Simulation summary

In the lab, undoped Cu2CdGeSe4 (stannite, I-42m) shows a band gap of 1.29 eV (300 K, indirect). A Na dopant on a Ge site (Na_Ge) in stannite copper cadmium germanium selenide (1-in-4 replacement) was studied in DFT-HSE06, where its computed largest Eg near the Fermi energy equals 0.643 eV and its computed gap between the highest occupied and lowest unoccupied levels equals 0.000 eV.

An Al dopant on a Be site (Al_Be) (site 1 of 2) in beryllium diphosphide (BeP₂) [C2/c, monoclinic] (1-in-8 replacement) was studied in DFT-HSE06, where its computed largest Eg near the Fermi energy equals 1.492 eV and its computed gap between the highest occupied and lowest unoccupied levels equals 0.000 eV.

Within vdW-DF3-opt1, a neutral S monovacancy (V_S) (site 5 of 5) in Cd₆HgS₅Se₂ [R3m, rhombohedral] (42-atom supercell) is found to have a computed largest Eg near the Fermi energy of 0.371 eV and a computed gap between the highest occupied and lowest unoccupied levels of 0.371 eV.

Within DFT-HSE06, a Bi dopant on a Hg site (Bi_Hg) in MgHg₂SSe₂ [Cmc2₁, orthorhombic] (1-in-12 replacement) is found to have a computed largest Eg near the Fermi energy of 1.256 eV and a computed gap between the highest occupied and lowest unoccupied levels of 0.000 eV.

Within RS-DDH, a neutral H interstitial defect (Hᵢ) in KLuO₂ [P6₃/mmc, hexagonal] (32-atom supercell) is found to have a computed largest Eg near the Fermi energy of 4.023 eV, a computed gap between the highest occupied and lowest unoccupied levels of 1.642 eV, a net spin magnetic moment per cell of 1 μB and a largest atomic spin magnetic moment of 0.100 μB.

Ta₄Co₅Sb₅ [I-4, tetragonal] was studied in HSE12s, where its computed largest Eg near the Fermi energy equals 1.334 eV and its computed gap between the highest occupied and lowest unoccupied levels equals 1.334 eV.

Measurements on undoped BeO (P63mc) find a band gap of 10.4 eV. Within DFT-HSE06, H substituting for O in wurtzite BeO [P63mc] (1 in 36) is found to have a computed largest Eg near the Fermi energy of 5.848 eV, a computed gap between the highest occupied and lowest unoccupied levels of 2.273 eV, a net spin magnetic moment per cell of 1 μB and a largest atomic spin magnetic moment of 0.136 μB.

A C dopant on a Se site (C_Se) (site 3 of 3) in wurtz-stannite MgCu₂SiSe₄ (1-in-16 replacement) was studied in DFT-HSE06, where its computed largest Eg near the Fermi energy equals 1.682 eV and its computed gap between the highest occupied and lowest unoccupied levels equals 0.559 eV.

An Al dopant on a Sn site (Al_Sn) in SnGeO₄ [Cmmm, orthorhombic] (x_Al = 25%) was studied in DFT (LDA), where its computed largest Eg near the Fermi energy equals 1.591 eV and its computed gap between the highest occupied and lowest unoccupied levels equals 0.000 eV.

Within PBEsol+D3, CaGa₄O₇ [C2/c, monoclinic] is found to have a computed largest Eg near the Fermi energy of 2.681 eV and a computed gap between the highest occupied and lowest unoccupied levels of 2.681 eV.

Within r2SCAN+rVV10, a Br dopant on an I site (Br_I) (site 3 of 3) in niobium oxide triiodide (NbOI₃) [C2, monoclinic] (x_Br = 16.7%) is found to have a computed largest Eg near the Fermi energy of 1.023 eV and a computed gap between the highest occupied and lowest unoccupied levels of 1.023 eV.

A Nb dopant on a Cd site (Nb_Cd) in cadmium indate (CdIn₂O₄) [I4₁/amd, tetragonal] (1-in-4 replacement) was studied in DFT-HSE06, where its computed largest Eg near the Fermi energy equals 1.815 eV and its computed gap between the highest occupied and lowest unoccupied levels equals 0.000 eV.

Experimentally, undoped SiC (8H, P63mc) has a band gap of 2.86 eV (indirect, exciton gap). Zn substituting for Si (site 4 of 4) in 8H-SiC [P63mc] (3.12% Zn) was studied in DD-r2SCANH (remark: doubtful), where its computed largest Eg near the Fermi energy equals 1.433 eV, its net spin magnetic moment per cell equals 0.500 μB and its largest atomic spin magnetic moment equals 0.096 μB.

Measurements on undoped BaSe3 (P-421m) find a band gap of 1.6 eV (powder, optical absorption edge). A neutral Se monovacancy (V_Se) (site 1 of 3) in barium triselenide (BaSe₃) [Pc, monoclinic] (32-atom supercell) was studied in r2SCAN-L, where its computed largest Eg near the Fermi energy equals 0.955 eV and its computed gap between the highest occupied and lowest unoccupied levels equals 0.955 eV.

Experimentally, undoped Cu2ZnGeS4 (stannite, I-42m) has a band gap of 2.25 eV (300 K, direct). A Pb dopant on a Cu site (Pb_Cu) in stannite CZGS [I-42m, tetragonal] (1-in-8 replacement) was studied in EV93, where its computed largest Eg near the Fermi energy equals 0.562 eV and its computed gap between the highest occupied and lowest unoccupied levels equals 0.000 eV.

Within DFT-HSE06, a Be dopant on a Mg site (Be_Mg) (next to 1 S and 3 Se) in MgCdSSe [Cm, monoclinic] (1-in-8 replacement) is found to have a computed largest Eg near the Fermi energy of 2.626 eV and a computed gap between the highest occupied and lowest unoccupied levels of 2.626 eV.

Within CAM-B3LYP, Sb2Se2Te [R-3m] is found to have a computed largest Eg near the Fermi energy of 2.707 eV and a computed gap between the highest occupied and lowest unoccupied levels of 2.707 eV.

In the lab, undoped SiO2 (phase not stated) shows a band gap of 9.0 eV (300 K). A Se dopant on an O site (Se_O) in beta-cristobalite silicon dioxide [I-42d, tetragonal] (1-in-16 replacement) was studied in HISS, where its computed largest Eg near the Fermi energy equals 6.178 eV and its computed gap between the highest occupied and lowest unoccupied levels equals 6.178 eV.

Sn₃Ge₄Se₂Te₅ [Cm, monoclinic] was studied in optB88-vdW, where its computed largest Eg near the Fermi energy equals 0.201 eV and its computed gap between the highest occupied and lowest unoccupied levels equals 0.201 eV.

Within DFT-HSE06, a Li dopant on a Ge site (Li_Ge) (site 3 of 5) in SnGe₅S₃Te₃ [P1, triclinic] (1-in-10 replacement) is found to have a computed largest Eg near the Fermi energy of 0.480 eV and a computed gap between the highest occupied and lowest unoccupied levels of 0.000 eV.

Within r2SCANh, a Te dopant on a Cl site (Te_Cl) (site 2 of 2) in Fr₂AsCl₅ [I4mm, tetragonal] (1-in-20 replacement) is found to have a computed largest Eg near the Fermi energy of 2.099 eV, a computed gap between the highest occupied and lowest unoccupied levels of 1.448 eV, a net spin magnetic moment per cell of 1 μB and a largest atomic spin magnetic moment of 0.507 μB.

Within DFT-HSE06, a Br dopant on a Te site (Br_Te) (next to 3 Ge and 2 La) in LaAgGeTe₃ [P2₁/m, monoclinic] (1-in-12 replacement) is found to have a computed largest Eg near the Fermi energy of 1.288 eV and a computed gap between the highest occupied and lowest unoccupied levels of 0.000 eV.

Within DFT-r2SCAN, a Ga dopant on a Pb site (Ga_Pb) (next to 2 S, 1 Se and 3 Te) in Pb₈S₃SeTe₄ [R-3m, rhombohedral] (1-in-16 replacement) is found to have a computed largest Eg near the Fermi energy of 0.436 eV and a computed gap between the highest occupied and lowest unoccupied levels of 0.000 eV.

Within HISS, a Ge dopant on an O site (Ge_O) (next to 2 Sc and 1 Ta) in wolframite-type scandium tantalate [P2/c, monoclinic] (1-in-16 replacement) is found to have a computed largest Eg near the Fermi energy of 2.355 eV and a computed gap between the highest occupied and lowest unoccupied levels of 1.578 eV.

Within DFT-HSE06, a sheet of WTe2 is found to have a computed largest Eg near the Fermi energy of 1.508 eV and a computed gap between the highest occupied and lowest unoccupied levels of 1.508 eV.

Within DD-RSH-CAM, K₂Na₂ThO₄ [C2/m, monoclinic] is found to have a computed largest Eg near the Fermi energy of 5.295 eV and a computed gap between the highest occupied and lowest unoccupied levels of 5.295 eV.

Measurements on undoped CdGeP2 (I-42d) find a band gap of 1.8 eV. Within DD-RSH-CAM, a Hf dopant on a Cd site (Hf_Cd) in chalcopyrite cadmium germanium phosphide [I-42d, tetragonal] (1-in-16 replacement) is found to have a computed largest Eg near the Fermi energy of 0.878 eV, a computed gap between the highest occupied and lowest unoccupied levels of 0.573 eV, a net spin magnetic moment per cell of 2 μB and a largest atomic spin magnetic moment of 0.507 μB.

Within HSE06+D3(BJ), La₂H₂Cl₃I [P3m1, trigonal] is found to have a computed largest Eg near the Fermi energy of 4.533 eV and a computed gap between the highest occupied and lowest unoccupied levels of 4.533 eV.

A neutral Se monovacancy (V_Se) in PbSnSSe [P2/m, monoclinic] (32-atom supercell) was studied in DFT-HSE06, where its computed largest Eg near the Fermi energy equals 0.335 eV and its computed gap between the highest occupied and lowest unoccupied levels equals 0.335 eV.

Experimentally, undoped NaNbO3 (Pbcm) has a band gap of 3.26 eV. Within DFT-HSE06, a Cd dopant on a Na site (Cd_Na) in N-phase sodium niobium oxide (1-in-8 replacement) is found to have a computed largest Eg near the Fermi energy of 3.329 eV, a computed gap between the highest occupied and lowest unoccupied levels of 0.000 eV, a net spin magnetic moment per cell of 1 μB and a largest atomic spin magnetic moment of 0.108 μB.

A neutral Zn interstitial in Mg3ZnO4 [C2/m] (32-atom cell) was studied in DFT-HSE06, where its computed largest Eg near the Fermi energy equals 2.845 eV and its computed gap between the highest occupied and lowest unoccupied levels equals 1.533 eV.

CdZn₂Se₃ [I-4m2, tetragonal] was studied in DFT-PBEsol, where its computed largest Eg near the Fermi energy equals 0.865 eV and its computed gap between the highest occupied and lowest unoccupied levels equals 0.865 eV.